Calculations on the CdSnSeTe(11-20) surface (R3m) (8.5 Å film) with DFT (PBEsol) yield a mean nearest-neighbor separation of 2.720 Å, a distance between the top and bottom atomic planes of the slab of 7.291 Å and a closest atom–atom distance of 2.663 Å.
With DFT (PBE), we obtain for the rutile VO2(001) surface (P42/mnm) (7.1 Å film) a mean nearest-neighbor separation of 1.832 Å, a distance between the top and bottom atomic planes of the slab of 5.659 Å and a closest atom–atom distance of 1.765 Å.
Calculations on P-site Si (SiP) in Na3As-type Na3P (1 in 6) with RPBE yield a calculated ε(lowest unoccupied) − ε(highest occupied) of 0.000 eV.
Calculations on the HfSiC2(11-20) surface (P3m1) (6.7 Å film) with HSE06@PBE yield a conduction band minimum below the vacuum level of 2.2 eV.
Calculations on a neutral C vacancy (site 1 of 3) in Ta4C3 (R3m) (28-atom cell, C-rich) with DFT (PBE) yield a formation enthalpy of 1.9 eV.
Calculations on an atomically thin sheet of orthorhombic GeSe (1 layer) with PBE0@PBE yield a calculated band gap Eg of 2.2 eV. In the lab, GeSe (Pnma) shows a band gap of 1.26 eV (nanostructure, 4 layers, diffuse reflectance).
Calculations on a neutral H interstitial (H_i) in Si3Ge2Sn (P3m1) (24-atom cell, from the pure elements) with DFT (PBEsol) yield a formation enthalpy of 1.2 eV.
With DFT (PBEsol), we obtain for chalcopyrite AgGaSe2 (I-42d) an a of 5.917 Å, a c lattice constant of 11.11 Å, a D_calc of 5.733 g/cm³, a mean nearest-neighbor separation of 2.470 Å and a mean separation ⟨d⟩ between gallium and its 4 closest neighbors of 2.426 Å. Experimentally, it has a = 5.985, c = 10.9 Å (chalcopyrite, 298 K) and a density of 5.84 g/cm³ (chalcopyrite, X-ray).
With revTPSS, we obtain for a neutral vacant Sb site (VSb) (site 1 of 6) in InGa4AlSb6 (P3m1) (36-atom cell) (remark: doubtful) a total magnetization of the cell of 0.111 Bohr magnetons and a maximum spin magnetic moment on a single atom of 0.010 Bohr magnetons.
With DFT (PBE), we obtain for a neutral Si-on-N antisite (site 2 of 4) in MgZnSi2N4 (P21) (32-atom cell) a total magnetization of the cell of 1 Bohr magnetons and a maximum spin magnetic moment on a single atom of 0.145 Bohr magnetons.
Calculations on P substituting for S in Sn2SSe3 (P3m1) (1 in 4) with PBE+D3(BJ) (remark: doubtful) yield a total magnetization of the cell of 0.106 Bohr magnetons and a maximum spin magnetic moment on a single atom of 0.019 Bohr magnetons.
With PBE+D3(BJ), we obtain for P substituting for S (next to 3 Zr) in ZrVS4 (P-6m2) (under +1% of biaxial strain in the (0001) plane, 1 in 16) an a of 3.390 Å, a c lattice constant of 11.49 Å, a ⟨d⟩ from the doped site to its 3 NNs of 2.558 Å and a change in average atomic volume of -1.329 %.
Calculations on La3YAl4O12 (Im-3m) with DFT (PBEsol) yield a ΔHf of -3.4 eV per atom.
With DFT (PBE), we obtain for a (0001) film of Cu (about 15 Å thick, with Pd for the outermost Cu) a DOS within ~0.2 eV of EF of 0.382 states/eV per atom.
With DFT (PBEsol), we obtain for the VCoAg(100) surface (Imm2) (6.0 Å film) (remark: doubtful) a WF of 4.3 eV.
Calculations on Ti2PtPdSi2 (Pmn21) with MACE-MPA-0 (machine-learned potential) (remark: without LO-TO splitting) yield a highest Γ-point phonon frequency of 374 cm⁻¹.